Calculated properties

Within HSE06, the (11-20) surface of Ba4SSe3 (R-3m) (4.6 Å film) is found to have a calculated VBM–CBM gap of 3.26 eV. TaW3B4 (#8) was studied in PBEsol, where its calculated VBM–CBM gap equals 0.00 eV. Within HISS+SOC, Ta2Ru (P4/mmm) is found to have a calculated VBM–CBM gap of 0.00 eV. Al2InSi3C3N3 (#157) was studied in r²SCAN+D3(BJ), where its calculated VBM–CBM gap equals 3.37 eV. Within BEEF-vdW, CaNb2IrPt (#42) is found to have a calculated VBM–CBM gap of 0.00 eV. Within HSE12, InAlSe2 (#62) is found to have a calculated VBM–CBM gap of 1.59 eV. Within PBEsol, the (110) surface of Sc4RuAg3 (P4/mmm) (9.2 Å film) is found to have a calculated VBM–CBM gap of 0.00 eV. Hf2Ni2Zn3 (100) (#12) (film 8.2 angstroms in thickness) was studied in LDA, where its calculated VBM–CBM gap equals 0.00 eV. A 2D sheet of Hf2TaSe6 (#148) (2 layers thick) was studied in rVV10, where its calculated VBM–CBM gap equals 0.00 eV. HfTaCN (11-20) (#156) (film 9.3 angstroms in thickness) was studied in r²SCAN, where its calculated VBM–CBM gap equals 0.00 eV. Within mBEEF, Ta2W (001) (#139) (film 14.6 angstroms in thickness) is found to have a calculated VBM–CBM gap of 0.00 eV. Ni3GeSi2 (#11) was studied in r²SCAN, where its calculated VBM–CBM gap equals 0.00 eV. Within HSE12s, Ir8Pt (I4/mmm) is found to have a calculated VBM–CBM gap of 0.00 eV. Within SOGGA, the (010) surface of Rh6CuAl5 (Cmmm) (12.6 Å film) is found to have a calculated VBM–CBM gap of 0.00 eV. PdCuAgAu5 (C2/c) was studied in PBEsol (remark: doubtful: it relaxed to a cell whose proportions differ from the given one's by over 8%), where its calculated VBM–CBM gap equals 0.00 eV. Within HSE06, Y2Ag2MgGa2 (#12) is found to have a calculated VBM–CBM gap of 0.00 eV. BaCoSe2O8 (#12) was studied in B3PW91, where its calculated VBM–CBM gap equals 4.18 eV. MnRu3In4Sn4 (#75) was studied in PBEsol+DMFT, where its calculated VBM–CBM gap equals 0.00 eV. TaRu2 (001) (#141) (film 6.0 angstroms in thickness) was studied in BEEF-vdW, where its calculated VBM–CBM gap equals 0.00 eV. Within HSE06, ZrTiNi4Si12 (#12) is found to have a calculated VBM–CBM gap of 0.00 eV. Within HSE06, BiSbO3 (#4) is found to have a calculated VBM–CBM gap of 3.05 eV. Within HSE06, a (110) thin film of Sc3AuAl2 (thickness of about 10 Å, with substitution of the outermost Al by Ga) is found to have a calculated VBM–CBM gap of 0.00 eV. Within r²SCAN, Ta3Mo3Si8 (#38) is found to have a calculated VBM–CBM gap of 0.00 eV. TaO2 (#14) was studied in HSE06, where its calculated VBM–CBM gap equals 0.93 eV. When TaO2 (P42/mnm) is measured, the band gap is 0.3 eV (film, spectroscopic ellipsometry). Within LDA, CaZrIr2Al (100) (#119) (film 6.3 angstroms in thickness) is found to have a calculated VBM–CBM gap of 0.00 eV. Within HSE06, a (100) thin film of MoAl (thickness of about 8 Å, with substitution of the outermost Al by Si) is found to have a calculated VBM–CBM gap of 0.00 eV. Zn2InMg (#2) was studied in HISS, where its calculated VBM–CBM gap equals 0.00 eV. Within HSE06+D3, a 2D sheet of Hf4SnSe9Te (#8) (2 layers thick) is found to have a calculated VBM–CBM gap of 0.61 eV. Within HSE06, K2PdSSe (#8) is found to have a calculated VBM–CBM gap of 1.99 eV. A (100) thin film of Pt3Ni (thickness of about 8 Å, with substitution of the outermost Ni by Co) was studied in HSE06, where its calculated VBM–CBM gap equals 0.00 eV. Within HSEsol, VPd7 (I4/mmm) is found to have a calculated VBM–CBM gap of 0.00 eV. Within HISS, a (100) thin film of SrPdAl3 (thickness of about 13 Å, with substitution of the outermost Al by Sn) is found to have a calculated VBM–CBM gap of 0.00 eV.